Computed values

crystal & space group & case & lab value & theory & remark & average volume per atom [A^3/atom] \\
\hline
Na2YBiSe4 & P2/m & - & - & r2SCAN & - & 26.3 \\
tetragonal Na$_3$Pd & I4/mmm & - & - & HSE06 & - & 23.6 \\
orthorhombic Ta$_3$WCo$_2$ & Fmm2 & +0.75% isotropic strain within the (001) plane & - & MACE-MPA-0 (machine-learned potential) & - & 15.3 \\
chalcopyrite copper indium telluride & - & uniaxially strained by -1% along [100] & unstrained CuInTe2 (I-42d): volume 29.33 Å³/atom (diffraction) & r2SCAN & - & 30.2 \\
rhombohedral Ga$_5$N$_3$As$_2$ & R3m & at p = 2.5 GPa & - & r²SCAN+D4 & - & 15.0 \\
CdSiGeO5 & C2/c & - & - & PBEsol & - & 10.6 \\
tetragonal CuTlI$_4$ & I$\bar{4}$ & - & - & N12 & doubtful: it relaxed to a cell whose proportions differ from the given one's by over 8% & 51.3 \\
TiGaTa2C4 & P2/m & - & - & HSE06 & - & 10.7 \\
orthorhombic Pb$_4$GeTe$_5$ & Immm & - & - & r2SCAN & - & 33.3 \\
orthorhombic CsAuMnTe$_2$ & Cmme & - & - & r²SCAN+rVV10 & not the ground state & 34.1 \\
CsSnSb & P3m1 & - & - & r2SCAN & - & 41.7 \\
cubic TaRe & Pm$\bar{3}$m & - & - & PBEsol & - & 15.9 \\
ScZn3InO6 & R3m & - & - & r2SCAN & - & 12.5 \\
hexagonal Gd2O3 & P-3m1 & -3.6% biaxial strain in the (10-10) plane & unstrained Gd2O3 (Ia-3): volume 15.70 Å³/atom (diffraction) & HISS & - & 13.8 \\
rutile-type ZrO2 & P42/mnm & +3% biaxial strain in the (001) plane & unstrained ZrO2 (P21/c): volume 11.72 Å³/atom (diffraction) & MS-PBEl & - & 13.6 \\
orthorhombic BaTaN$_3$ & Cmcm & - & - & PET-OMat-S (machine-learned potential) & - & 18.1 \\
Rb2Li2ThO4 & C2/m & - & - & r²SCAN0 & - & 17.0 \\
monoclinic C$_4$BiSbO$_6$ & Cm & - & - & HSE06+D3 & - & 13.9 \\
orthorhombic B$_3$As$_2$Sb & Imm2 & - & - & LDA & - & 14.9 \\
monoclinic Mg$_3$NCl$_2$I & Pm & - & - & HSE06 & - & 23.7 \\
cubic ZnCd$_3$S$_4$ & P$\bar{4}$3m & - & - & Stillinger-Weber (force field) & - & 23.5 \\
monoclinic Mg$_5$Se$_2$STe$_2$ & Cm & - & - & PBEsol & - & 28.0 \\
GaAl3Sb4 & P-4m2 & - & - & PET-OMAD-S (machine-learned potential) & - & 29.0 \\
tetragonal Li$_2$MgGeTe$_4$ & I$\bar{4}$ & +2% isotropic strain within the (001) plane & - & PBEsol & - & 31.0 \\
hcp gold & - & uniaxially strained by -1% along [11$\bar{2}$0] & unstrained Au (P63/mmc): volume 17.77 Å³/atom (diffraction) & HSE12s & - & 17.7 \\
Hf2MoCN2 & Imm2 & - & - & SevenNet-l3i5 (machine-learned potential) & - & 11.6 \\
orthorhombic Mg$_2$SnZnO$_4$ & Pmm2 & - & - & PBEsol & - & 11.8 \\
triclinic Sr$_2$MoWO$_6$ & P$\bar{1}$ & - & - & HSE06 & - & 12.5 \\
tetragonal AlBAs$_2$ & P$\bar{4}$m2 & +0.75% isotropic strain within the (001) plane & - & r2SCAN & - & 18.2 \\
CaGaAlSe2S2 & P21 & -1.6% biaxial strain in the (010) plane & - & LDA & - & 22.7 \\
rhombohedral Ag$_2$SiTeO$_6$ & R3 & - & - & PBEsol & - & 12.2 \\
orthorhombic ScPdCu & Cmcm & - & - & N12 & - & 16.1 \\